Calculated properties

## Co3Cr2Mn [C2/m]
MACE-MPA-0 (machine-learned potential) results
lowest optical phonon at the zone centre (negative if imaginary): 118.8 cm⁻¹

## RhFeNi2O6 [R3], R3 order with 100% unlike pairs
HSE06 results
remark: doubtful: the run may have ended in a false, metastable or unconverged electronic or spin state
largest spin moment on one atom: 4.094 μB

## MnSn2Te4 [R-3m], cell parameters taken from Ge2MnTe4
rev-vdW-DF2 results
net magnetic moment: 0.5 μB/atom

## C10H12P2O4 [P-1]
rVV10 results
mean electron effective mass: 1.65 m_e

## C6H5I2N [P212121], +2% biaxial strain parallel to (010), zero out-of-plane strain
CHGNet 0.3.0+D3(BJ) (machine-learned potential) results
energy relative to the unstrained cell: 0.589 meV/atom
mean in-plane stress, positive in tension: 0.294 GPa

## Sr2SnO4 [P42/ncm], +1% uniaxial strain along [001]
BEEF-vdW results
median energy of the optical transitions: 8.116 eV
energy relative to the unstrained cell: 0.607 meV/atom
uniaxial stress, positive in tension: 1.296 GPa

## Ga3InPNSb2 [Pmm2], cell parameters taken from InGa3PNAs2
HSE06 results
theoretical band gap: 0.0 eV

## MoSrTeO6 [P312]
SevenNet-0 (machine-learned potential) results
lowest optical phonon at the zone centre (negative if imaginary): -69.40 cm⁻¹

## C2N2S3 [Pnma], at 4 GPa
optPBE-vdW results
hole mass (harmonic mean over directions): 1.937 m_e

## Al4Si2SeS [P1]
r2SCAN results
volume: 23 Å³/atom

## RuYbSe3 [Pnma]
PBEsol results
bulk modulus: 83 GPa

## weberite-type NbGd3O7 [C2221], 15 GPa
HSE06 results
largest spin moment on one atom: 6.836 μB

## PbGe3C2 [P3m1]
r2SCAN results
density of states within about 0.2 eV of the Fermi level: 0.115 states/eV per atom

## CoCr [P-6m2]
LDA results
volume: 10 Å³/atom

## Lu2Cu2SrPbS6 [Amm2], +0.75% uniaxial strain along [100]
HSE06 results
longest distance from Sr to its first shell of neighbours: 3.085 Å
mean transverse strain: -0.156 %

## MoW3O12 [I4mm], uniaxial [100] strain of +2.4%
LAK results
remark: doubtful
extinction coefficient at 589 nm: 0.507

## Sn3Gd [P4/mmm], uniaxial [110] strain of -1.5%
HSE06 results
net magnetic moment: 0.0 μB/atom

## Ni2Si3Ge [Pn-3m]
r2SCAN results
formation energy: -0.3 eV/atom

## MnAu2Sn [Fm-3m]
MS2 results
volume: 18 Å³/atom

## Al2Cd2SiGeO8F2 [C2]
r2SCAN results
bulk modulus: 141 GPa

## Zr2HfS3Se3 [R3]
LDA results
remark: doubtful: it includes the strain energy of another functional's geometry
formation energy: -1.5 eV/atom

## CoSn2 [I4/mcm], -0.75% uniaxial strain along [001]
rVV10 results
density of states within about 0.2 eV of the Fermi level: 0.495 states/eV per atom

## Ga4SbBi3 [P-43m]
SCAN results
reflectance at 589 nm: 41.85 %
extinction coefficient at 589 nm: 1.996
refractive index at 193 nm: 0.704
extinction coefficient at 193 nm: 2.132

## GeTeF6 [R-3], 15 GPa
HSE06 results
theoretical smallest direct gap: 3.271 eV
hole mass (harmonic mean over directions): 0.598 m_e

## Sb4TeSe3Cl4 [P3m1]
LDA results
volume: 27 Å³/atom

## NiAlNa2O4 [P2/m], 4 GPa
MGGAC results
remark: not the ground state
net magnetic moment: 0.0 μB/atom

## monoclinic CdSiO3, uniaxial [010] strain of -1%
r2SCAN results
lowest optical phonon at the zone centre (negative if imaginary): 39.94 cm⁻¹

## AuNi [R-3m]
WC results
net magnetic moment: 0.2 μB/atom

## Cu3FeSc4 [Pmmm]
PBEsol results
density of states within about 0.2 eV of the Fermi level: 0.717 states/eV per atom

## MoKCs2BrCl5 [I4mm]
r2SCAN results
lattice constant a: 7.665 Å
lattice constant c: 11.11 Å
density: 3.348 g/cm³
mean distance to the nearest neighbour: 2.794 Å

## ZrTiCo2 [Fm-3m]
LDA results
theoretical band gap: 0.0 eV

## C6Al2Cl10N2S4 [P-1], uniaxial [001] strain of +1%
r2SCAN+D4 results
volume: 22 Å³/atom
experiment: unstrained C6Al2Cl10N2S4 (P-1): volume 22.63 Å³/atom (293 K, diffraction)